Hf3Ge2 [P4/mbm] | RPBE | cell volume per atom 19.4 Å^3/atom
elpasolite cesium sodium bismuth chloride | vdW-DF2 | lattice parameter along the a axis 11.052 angstrom [experiment: a = 10.843 Å (298 K, diffraction)]
cristobalite-like boron phosphate | vdW-DF2 | cell volume per atom 10.9 Å^3/atom [experiment: volume = 10.38 Å³/atom (diffraction)]
B2 ScAl [Pm-3m] | PET-MAD (a learned potential that was trained on r2SCAN), at its own relaxed structure and not DFT's | cell volume per atom 19.2 Å^3/atom
hexagonal InGaO3 [P6_3/mmc], structure relaxed at the r²SCAN level | r2SCAN0 | calculated E_gap 4.39 eV [experiment: InGaO3 (β-Ga2O3 type, C2/m): band gap = 3.3 eV (approximate)]
RhPb [P6/mmm] | r2SCAN+D3 | lattice parameter along the a axis 5.677 angstrom | unit cell dimension c 4.436 angstrom [experiment: a = 5.678, c = 4.428 Å (CoSn type, X-ray diffraction)]
layered lithium cobalt oxide [R-3m] | vdW-DF2 | bulk modulus 135 GPa [experiment: bulk modulus = 149 GPa]
Ba2GaSe4 [P2_1/c] | rVV10 | lattice parameter along the a axis 13.363 angstrom | lattice parameter b 6.508 angstrom | unit cell dimension c 20.921 angstrom | interaxial angle β 104.75 ° [experiment: a = 13.239, b = 6.431, c = 20.643 Å (single crystal, single-crystal X-ray diffraction, on the paper's own axes)]
Ti2CS [P6_3/mmc] | rVV10 | v_L 8.68 km/s | transverse speed of sound 5.28 km/s | Θ_D 742 K [experiment: longitudinal speed of sound = 8.2 km/s (hexagonal 211 MAX phase, ceramic, 300 K, ultrasonic echo-pulse), transverse speed of sound = 5248 m/s (polycrystal), Debye temperature = 765 K (hexagonal 211 MAX phase, ceramic, calorimetric, specific heat)]
K2Ce(PO4)2 [I4_1/amd] | BLYP | calculated E_gap 1.35 eV [experiment: K2Ce(PO4)2 (P21/c): band gap = 2.46 eV (optical absorption)]
indium monotelluride [Fm-3m] | RPBE | Γ-point TO mode frequency 68.1 1/cm
Ti2GeC MAX phase [P63/mmc] | vdW-DF-cx | elastic stiffness constant C33 308 GPa | elastic stiffness constant C44 129 GPa | elastic stiffness constant C66 110 GPa
Heusler-type trimanganese silicide | RPBE | cell volume per atom 11.5 Å^3/atom [experiment: volume = 11.67 Å³/atom (diffraction)]
scheelite-type strontium tungstate | optB88-vdW | E_f -2.95 eV per atom [experiment: formation enthalpy = -1639 kJ/mol (298 K, Barin's thermochemical tables)]
tetragonal Na3PS4 [P-421c] | r2SCAN+D3 | E_f -1.08 eV per atom
δ-NaAsSe2 | rev-vdW-DF2 | calculated E_gap 0.98 eV [experiment: NaAsSe2 (Pc): band gap = 1.75 eV (powder, optical absorption edge)]
C15 TaCo2 [Fd-3m] | GGA-PBEsol | total magnetic moment per atom 0.19 μB per atom
YFe3 [R-3m] | r2SCAN+D4 | cell volume per atom 15.6 Å^3/atom
Hf5Sn3 [P6_3/mcm] | optB86b-vdW | lattice parameter along the a axis 8.382 angstrom | unit cell dimension c 5.678 angstrom [experiment: a = 8.39 Å (Mn5Si3 type)]
C15 HfV2 | PBE0 | cell volume per atom 17.4 Å^3/atom [experiment: volume = 16.97 Å³/atom (diffraction)]
PrRu4P12 [Im-3] | MS2 (remark: 4f moments left out) | total magnetic moment per atom 0.00 μB per atom
Sr2ZnSn2OS6 [P-42_1m], structure relaxed at the r²SCAN level | DD-r2SCANH with spin-orbit coupling | calculated smallest direct band-gap energy E_g,dir 3.89 eV [experiment: band gap = 3.52 eV]
K3CdB5O10 [P2_1/c], structure relaxed at the r²SCAN level | HISS | calculated smallest direct band-gap energy E_g,dir 6.65 eV
rock-salt silver fluoride | vdW-DF2 | cell volume per atom 16.8 Å^3/atom [experiment: volume = 14.89 Å³/atom (diffraction)]
LaCuOS [P4/nmm] | r2SCAN+D4 | lattice parameter along the a axis 3.967 angstrom | unit cell dimension c 8.485 angstrom [experiment: a = 4, c = 8.53 Å]
M-type hexaferrite PbFe12O19 | HSE | total magnetic moment per atom 0.62 μB per atom [experiment: saturation moment per atom = 0.613 μB (M-type hexagonal ferrite, per formula unit, at 0 K)]
Gd(NO3)(OH)2 [P21] | optB86b-vdW | spin magnetic moment of Gd 6.84 μB
Pd2Al [Pnma] | AM05 | cell volume per atom 14.1 Å^3/atom
Heusler Pd2ZrAl | revPBE | cell volume per atom 17.1 Å^3/atom
rubidium hexafluorozirconate [P-3m1] | HSEsol (remark: the highest of several in any direction) | ω_LO(q → 0) 594 1/cm
nickel tantalate [P4_2/mnm], after r2SCAN+U structural relaxation | G0W0 from r2SCAN+U | calculated E_gap 4.43 eV
tetragonal spinel manganese(II,III) oxide | PBE0 (remark: the highest of several in any direction) | ω_LO(q → 0) 726 1/cm